Crystal & Space group & Case & Method & Remark & Result & experimental value \\
\hline
BaRh$_{2}$Sb & R$\bar{3}$m, #166 & Ge$_{\mathrm{Sb}}$, 1/8 substitution & HSE06 & - & energy of substitution 0.40 eV & - \\
AcGaF$_{6}$ & R$\bar{3}$m, #166 & - & GGA-PBEsol & - & calculated smallest direct gap 6.040 eV & - \\
hexagonal RbMo3Se3 (0001) & P63/m, hexagonal & 8.9 Å film & HSE06 & - & calculated bandgap energy 0.69 eV & - \\
LaPtAuAl$_{2}$ & - & slab model of the (100) surface, about 9 Å thick, orientation given in the ordered crystal's axes, with cadmium in place of the outermost aluminum & MGGAC & - & E$_{vac}$ − E$_{F}$ 3.88 eV & - \\
Pd$_{5}$Zn & P$\bar{6}$2m, #189 & (10$\bar{1}$0) surface, film 16.3 angstroms in thickness & LDA & - & E$_{vac}$ − E$_{F}$ 4.94 eV & - \\
MgZn$_{2}$S$_{2}$Se & Cm, #8 & Te$_{\mathrm{S}}$ (next to 1 Mg and 3 Zn), 1/12 substitution & GGA-PBEsol & - & calculated largest E$_{g}$ near the Fermi energy 1.921 eV; calculated energy separation between the highest filled and lowest empty states 1.921 eV & - \\
Fe$_{3}$Co$_{6}$Ni$_{2}$Pd$_{4}$ & Cm, #8 & - & MACE-MPA-0 (machine-learned potential) & - & Debye characteristic temperature from elastic data 398.1 K & - \\
TiNi$_{4}$Cu & F$\bar{4}$3m, #216 & Fe$_{\mathrm{Cu}}$, 1/4 substitution & vdW-DF-C09 & - & density of states N(E) averaged over approximately E$_{F}$ ± 0.4 eV 0.888 states/eV per atom; spin polarization near the Fermi level -22.04 %; total spin moment per cell 3.776 Bohr magnetons; maximum site-projected spin moment 2.845 Bohr magnetons & - \\
Ta3W2Ru & P4/mmm & - & vdW-DF2 & - & density of states N(E) averaged over approximately E$_{F}$ ± 0.2 eV 0.572 states/eV per atom & - \\
ordered Hf$_{0.75}$Zr$_{0.25}$Cl$_{2}$ & Cm, #8 & - & HSE06+D3(BJ) & doubtful: it includes the strain energy of another functional's geometry & formation energy referenced to the Fmm2 phases of ZrCl$_{2}$ and HfCl$_{2}$ -0.288 meV/atom & - \\
Bi$_{2}$OS$_{2}$ & P4/nmm, #129 & Sb$_{\mathrm{Bi}}$ (4-fold site), dopant: Sb, 25% & LDA (VWN) & doubtful & calculated largest E$_{g}$ near the Fermi energy 0.621 eV; calculated energy separation between the highest filled and lowest empty states 0.621 eV & undoped Bi2OS2 (tetragonal layered, CeOBiS2 type, P4/nmm): band gap = 0.99 eV (powder, diffuse reflectance) \\
Cs$_{2}$SeS$_{2}$ & Cmc2$_{1}$, #36 & V$_{\mathrm{Se}}^{0}$, 40-site supercell, all Δμ = 0 relative to the elemental phases & r²SCAN & - & defect formation enthalpy ΔH$_{f}$ 0.93 eV & - \\
TaRh2Zn & I4/mmm & Cu substituting for Rh, 1 in 16 & LDA & doubtful: it includes the strain energy of another functional's geometry & energy of substitution 1.58 eV & - \\
Ga$_{3}$PAs$_{2}$ & Pm, #6 & - & PET-OMat-S (machine-learned potential) & - & mean atomic volume 22.8 Å³ per atom & - \\
MgZn$_{4}$S$_{4}$Te & R3m, #160 & - & GGA-PBEsol & - & direction-averaged hole mass m$_{h}$ (harmonic mean) 0.280 m₀; modulus of rigidity (Hill average) 27.08 GPa; Young's modulus E in the Hill approximation 71.43 GPa; c$_{11}$ 105.8 GPa; c$_{12}$ 49.36 GPa & - \\
Be$_{2}$Ge$_{2}$PAs$_{3}$ & C2, #5 & Pb$_{\mathrm{Ge}}$, 1/8 substitution & PET-OMAD-S (machine-learned potential) & - & energy of substitution 1.03 eV & - \\
BaMg$_{3}$ & P6$_{3}$/mmc, #194 & (10$\bar{1}$1) surface, film 8.2 angstroms in thickness & HSE06 & doubtful & density of states N(E) averaged over approximately E$_{F}$ ± 0.2 eV 0.797 states/eV per atom & - \\
ZrRhAu & I4mm & - & r²SCAN & - & lattice parameter a 3.444 Å; length of lattice vector c 8.894 Å; mass density 12.31 g/cc; mean nearest-neighbour distance 2.791 Å; shortest nearest-neighbor distance 2.758 Å & - \\
RbCl$_{2}$ & I4/mmm, #139 & F$_{\mathrm{Cl}}$ (6-fold site), 1/20 substitution & GGA-PBEsol & - & energy of substitution -1.21 eV & - \\
delafossite LaCuO2 & R-3m & Ga substituting for Cu, 1 in 8 & PBEsol+U & - & calculated largest E$_{g}$ near the Fermi energy 1.262 eV; calculated energy separation between the highest filled and lowest empty states 1.262 eV & - \\
RuCoPbO$_{6}$ & P312, #149 & (11$\bar{2}$0) surface, film 5.0 angstroms in thickness & HSEsol & - & maximum site-projected spin moment 2.046 Bohr magnetons & - \\
TaNbMoAl$_{9}$ & Fmm2, #42 & V$_{\mathrm{Al}}^{0}$ (next to 8 Al, 2 Mo and 2 Ta), 36-site supercell, all Δμ = 0 relative to the elemental phases & HSE06 & doubtful: it includes the strain energy of another functional's geometry & defect formation enthalpy ΔH$_{f}$ 1.15 eV & - \\
Ti$_{6}$PtNiSi$_{8}$ & Pm, #6 & V$_{\mathrm{Ti}}^{0}$ (site 3 of 6), 32-site supercell, all Δμ = 0 relative to the elemental phases & rev-vdW-DF2 & doubtful: it includes the strain energy of another functional's geometry & defect formation enthalpy ΔH$_{f}$ 2.04 eV & - \\
zinc-blende CdSe & F-43m & Sn substituting for Cd, 1 in 16 & r²SCAN & - & lattice parameter a 6.171 Å; mean dopant-site bond length (CN = 4) 2.864 Å; relative change in mean atomic volume 1.840 % & - \\
MoRh4 & I4/mmm & - & vdW-DF-cx & - & density of states N(E) averaged over approximately E$_{F}$ ± 0.4 eV 1.149 states/eV per atom & - \\
In2Al4N5As & P3m1 & Ga substituting for In (site 1 of 2), 1 in 6 & optB86b-vdW & - & calculated energy separation between the highest filled and lowest empty states 0.000 eV & - \\
Zr2Ir3Ni3 & Pmmm & Fe substituting for Ir (site 3 of 3), 16.7% Fe & PBEsol+DMFT & - & largest local d moment surviving at long times in the paramagnet 2.266 Bohr magnetons; largest equal-time local magnetic moment of any d shell 2.555 Bohr magnetons & - \\
In$_{2}$AlGaS$_{3}$Se & - & freestanding sheet & GGA-PBEsol & - & ΔE$_{f}$ -0.61 eV atom⁻¹ & - \\
Pt$_{2}$InS$_{3}$ & P$\bar{3}$m1, #164 & - & rSCAN & doubtful: it includes the strain energy of another functional's geometry & ΔE$_{f}$ -0.53 eV atom⁻¹ & - \\
ScIn$_{4}$AlN$_{6}$ & C2, #5 & V$_{\mathrm{In}}^{0}$ (site 3 of 4), 36 atoms/cell & GGA-PBEsol & doubtful & calculated largest E$_{g}$ near the Fermi energy 0.260 eV & - \\
MnRh$_{5}$In$_{4}$ & P4/mmm, #123 & (101) surface, film 9.3 angstroms in thickness & MACE-MPA-0 (machine-learned potential) & - & surface energy σ 1.78 J/m2 & - \\
NiAu$_{2}$Zn$_{2}$ & C2/m, #12 & - & SevenNet-l3i5 (machine-learned potential) & - & modulus of rigidity (Hill average) 14.39 GPa; Young's modulus E in the Hill approximation 41.29 GPa; Poisson's ratio ν$_{H}$ in the Hill approximation 0.434; longitudinal sound speed in the polycrystalline material 3.129 km/s; polycrystalline transverse sound velocity 1.067 km/s; Debye characteristic temperature from elastic data 145.4 K & - \\